First-principles data

B3 beryllium telluride by r2SCAN0 → isotropic shear modulus 44.9 GPa, isotropic Young's modulus 108 GPa, isotropic Poisson's ratio 0.207, elastic constant C11 106 GPa, elastic constant C12 39.5 GPa, elastic constant C13 39.5 GPa; vs measured: BeTe (F-43m): C11 = 89 GPa (film, Raman frequencies of folded acoustic phonons)
K2Si2O5 (Cc) by B3LYP (remark: it relaxed far from the starting structure) → formation energy -2.73 eV/atom; vs measured: formation enthalpy = -2508.7 kJ/mol (monoclinic, 298 K)
alpha-sodium tetraborate by optB86b-vdW → calculated band gap 4.60 eV
cubic HoRh (Pm3̄m) by vdW-DF2 → lattice constant a 3.493 Å; vs measured: a = 3.388 Å (diffraction)
rock-salt SnTe (Fm-3m) by vdW-DF-cx → volume 31.4 Å³/atom; vs measured: volume = 31.55 Å³/atom (diffraction)
cubic LaB₆ (lanthanum hexaboride) (Pm3̄m) by DFT-PBE → lattice constant a 4.153 Å; vs measured: a = 4.157 Å (CaB6 type)
orthorhombic Cs₂AgF₄ (Cmce) by DFT-PBEsol → volume 20.7 Å³/atom; vs measured: Cs2AgF4 (I4/mmm): volume = 21.27 Å³/atom (diffraction)
magnetoplumbite (lead hexaferrite) by DFT-HSE06 → spin moment of Fe 4.00 μB, spin moment of O 0.39 μB
L21 Pd₂TiSn by optB86b-vdW → net magnetic moment 0.00 μB/atom
Ca5(BO3)3F (Cm) by LAK → formation energy -3.24 eV/atom
hexagonal Cs₂W₃O₉(TeO₃) (P6₃) by PBE+D3 → electronic permittivity 4.42
cubic barium fluoride by RPBE → calculated least direct gap 6.83 eV; vs measured: smallest direct gap = 11.0 eV (far-UV reflectance)
C15 ZrMo₂ (Fd3̄m) by r2SCAN+D3 → volume 18.0 Å³/atom; vs measured: volume = 18.20 Å³/atom (diffraction)
monoclinic lanthanum dititanate by HSEsol → formation energy -3.58 eV/atom
B1 zirconium carbide by vdW-DF-cx → longitudinal speed of sound 8.30 km/s, transverse speed of sound 5.04 km/s, Debye temperature 707 K; vs measured: longitudinal speed of sound = 8.24 km/s (298 K), Debye temperature = 700 K (from elastic constants, per gram-atom basis, average or preferred value)
orthorhombic CaPtO₃ (Cmcm) by B3LYP → formation energy -1.76 eV/atom
IrGe (Pnma) by revTPSS → lattice constant a 5.594 Å, lattice constant b 3.470 Å, lattice constant c 6.290 Å; vs measured: a = 5.6, b = 3.494, c = 6.287 Å (295 K, powder X-ray diffraction, on the paper's own axes)
orthorhombic EuMnO₃ (europium manganite) (Pnma) by r2SCAN0 → calculated band gap 3.10 eV
ScRh3 (Pm-3m) by vdW-DF-cx → lattice constant a 3.878 Å; vs measured: a = 3.909 Å (diffraction)
monoclinic BiMnO₃ (bismuth manganite) (C2/c) by DFT-PBEsol (remark: without LO-TO splitting) → highest zone-center phonon frequency 527 cm-1; vs measured: highest zone-centre phonon = 637 cm⁻¹ (at 300 K, by Raman spectroscopy, on a single crystal)
TiAu2 (I4/mmm) by PBE0 → lattice constant a 3.424 Å, lattice constant c 8.662 Å; vs measured: a = 3.419, c = 8.514 Å (C11b)
chalcopyrite zinc tin phosphide (I4̄2d) by BLYP → elastic constant C33 89.4 GPa, elastic constant C44 46.9 GPa, elastic constant C66 46.6 GPa
cubic Bi₄Ge₃O₁₂ (bismuth germanate) (I4̄3d) by optB88-vdW → lattice constant a 10.579 Å; vs measured: a = 10.52 Å
orthorhombic CsDyZnTe₃ (Cmcm) by RPBE (remark: 4f levels left out) → calculated least direct gap 1.54 eV; vs measured: band gap = 2.12 eV (orthorhombic, approximate)
monoclinic CuMnO₂ (C2/m) by r2SCAN+rVV10 → lattice constant a 5.536 Å, lattice constant b 2.863 Å, lattice constant c 5.864 Å, cell angle β 103.69 degrees; vs measured: a = 5.592, b = 2.883, c = 5.892 Å (on the paper's own axes)
tetragonal LaCuOSe (lanthanum copper oxyselenide) (P4/nmm) by optB88-vdW → lattice constant a 4.076 Å, lattice constant c 8.801 Å; vs measured: a = 4.067, c = 8.801 Å
B2 cobalt aluminide (Pm3̄m) by r2SCAN+D3 → spin moment of Co 0.54 μB
cubic boron phosphide by r2SCAN+D4 → lattice constant a 4.521 Å; vs measured: a = 4.537 Å (zinc blende)
tetragonal HfAg (P4/nmm) by RPBE → volume 20.3 Å³/atom
triclinic Hg₇InS₆Cl₅ (P1̄), on the r2SCAN+rVV10 structure by B3LYP (remark: it relaxed far from the starting structure) → calculated least direct gap 2.82 eV
monoclinic LiV₃O₈ (lithium trivanadate) (P2₁/m) by revPBE+D3 (remark: the highest polar mode's) → TO phonon at Γ 1023 cm⁻¹
tetragonal Pb₂MnO₄ (P4̄2₁c) by HSEsol → calculated least direct gap 2.59 eV